Formula & Symmetry & Case & lab value & Functional & Calculated band-gap energy [eV] \\
\hline
Pb$_5$S$_2$I$_6$ & C2/m & on the r2SCAN+rVV10 structure & band gap 1.73 eV (diffuse reflectance) & G₀W₀@r2SCAN, plus r2SCAN's shift by spin-orbit coupling & 2.27 \\
braunite Mn$_7$SiO$_{12}$ & - & - & - & r2SCAN0 & 2.88 \\
BiMn2O5 & Pbam & - & band gap 1.2 eV (approximate value) & HSE06+D3 & 2.87 \\
ZnCr2O4 & Fd-3m & on the r2SCAN+U structure & - & r2SCANh & 4.02 \\
B1 BaSe & - & on the r2SCAN+rVV10 structure & band gap 3.6 eV & HISS & 3.10 \\
tetragonal BiOI & - & on the r2SCAN+rVV10 structure & band gap 1.8 eV (PbFCl type, approximate) & DD-r2SCANH with spin-orbit coupling & 2.21 \\
Bi$_2$Ge$_3$O$_9$ & P6$_3$/m & - & - & HSE06+D3 & 4.60 \\
CuAlTe$_2$ & I$\bar{4}$2d & on the r2SCAN+rVV10 structure & band gap 2.06 eV & LC-ωPBE & 6.50 \\
La$_2$O$_2$Te & I4/mmm & on the r2SCAN structure & - & mBJ & 2.36 \\
o-LiBH$_4$ & - & - & - & HSEsol & 8.13 \\
rock-salt RbH & - & - & optical gap 4.91 eV (at an unstated temperature, by optical transmission) & PBEsol & 2.69 \\
YCl3 & C2/m & - & - & HSE06 & 6.46 \\